Formula & Space group & Case & Functional & Result & experiment \\
\hline
MgSn2Cd2S5 & Imm2 & +0.8% biaxial strain in the (010) plane & LDA & average volume per atom 20.8 A^3/atom & - \\
MgSc$_2$GeO$_6$ & P2$_1$/c, monoclinic & 10 GPa & PBEsol & static dielectric constant ε$_0$ 18.7 & - \\
Li$_2$NbOsO$_6$ & R3, rhombohedral & +2.4% biaxial strain parallel to (0001) & LDA & mean density of states in a window of roughly ±0.2 eV centred on E$_F$ 0.553 states/eV per atom; energy difference ΔE with respect to the unstrained lattice 6.609 meV per atom; average in-plane normal stress (+ tensile, − compressive) 4.621 GPa & - \\
CuAu-ordered CuInS2 & P-4m2 & - & r²SCAN & CBM effective mass 0.08 m0 & CuInS2 (I-42d): electron mass = 0.16 m_e \\
Pb$_3$Zn$_2$SeTe$_4$ & C2/m, monoclinic & uniaxially strained by +1.6% along [100] & r²SCAN & maximum first-shell bond length around zinc 2.710 angstrom; ⟨ε$_⊥$⟩ -0.374 % & - \\
Mo3S4Se2 & P-3m1 & - & LDA & total density of states (TDOS) at E$_F$ 0.447 states/eV per atom & - \\
TiHf2NbO8 & Cmmm & +2.4% biaxial strain in the (001) plane & WC & net spin moment 0.07 Bohr magnetons per atom & - \\
In2GaAlO6 & P-6m2 & +0.5% biaxial strain in the (0001) plane & PBE & cell parameter a 3.346 angstrom; c-axis lattice parameter 12.07 angstrom; calculated density 5.995 g/cm3; average nearest-neighbor distance 1.986 angstrom; minimum first-shell distance around Al 1.884 angstrom; maximum first-shell bond length around aluminum 1.932 angstrom & - \\